DFT results

PtSSe (R-3m, no. 166), R-3m ordering, 38% unlike pairs by GFN1-xTB (tight binding) => calculated energy band gap 0.00 eV
Mn4Al4Si3Ge (I4mm), spins ferromagnetic by v2-sregTM => calculated energy band gap 0.00 eV
As3Ga5InSb3 (Pmm2, no. 25) by MN12-SX => calculated energy band gap 0.00 eV
CoHf3Sb2Zr3 (P-62m, no. 189) by sX-LDA => calculated energy band gap 0.00 eV
CuIr3Ni2 (P3m1, no. 156) by DFT (LDA) => calculated energy band gap 0.00 eV
CrNi3 (I4/mmm, no. 139) by DFT (LDA) => calculated energy band gap 0.00 eV
β-indium monoselenide by GW (G0W0 from PBE) => calculated energy band gap 1.10 eV; vs experiment: band gap 1.34 eV (as the energy of the lowest free exciton, at 17 K, by optical absorption, on a single crystal)
ordered Ag2ZnSiSe0.5S0.5Te3 (P1, no. 1) by DFT-PBEsol => calculated energy band gap 0.15 eV
Co4Nb5W (P4/mmm, no. 123), +1.5% [001] uniaxial strain, lateral dimensions fixed by HISS => calculated energy band gap 0.00 eV
BiCl6NS2 (Immm, no. 71) by SOGGA11-X => calculated energy band gap 3.32 eV
O5SbSrV (P-1, no. 2), -3% (100) biaxial strain by DFT-PBEsol => calculated energy band gap 1.90 eV
ordered Al0.5Ga0.5Te (Cm, no. 8) by PBEsol0 => calculated energy band gap 1.99 eV
MoO6TaTi (P-31c, no. 163), uniaxial strain ε = -1.5% along [11-20] by DFT (r2SCAN) => calculated energy band gap 0.56 eV
AgAs4AuLi2 (P1, no. 1) by DFT (r2SCAN) => calculated energy band gap 0.60 eV
CdPb3Te4 (R-3m, no. 166) by PBE0 => calculated energy band gap 1.28 eV
Hf3PtS2Se6 (P2/m, no. 10), uniaxial strain ε = -1% along [010] by HSE06+D3 => calculated energy band gap 0.86 eV